First-principles data

Experimentally, unstrained Ba3Nb2O8 (R-3m) has a = 6.048, c = 21.289 Å (diffraction). DFT (r2SCAN) gives palmierite-type Ba3Nb2O8 (space group R-3m) (-2% biaxial strain in the (10-10) plane) a c-axis lattice parameter of 20.93 Å, a mass per unit volume of 5.415 g/cc, an avg. NN distance rNN of 2.015 Å, a first-shell Ba bond distance (max.) of 2.764 Å and a strain perpendicular to the (10-10) plane of 2.294 %.